| Formula | Space group | Case | Method | Theoretical lowest direct bandgap [eV] | measured |
|---|---|---|---|---|---|
| Ba2NF | P-3m1 | +4.5% biaxial strain in the (0001) plane, other dimensions held | PW91 | 1.579 | - |
| wurtzite InN | P63mc | - | PBEsol0 | 1.323 | band gap = 0.7 eV (photoluminescence) |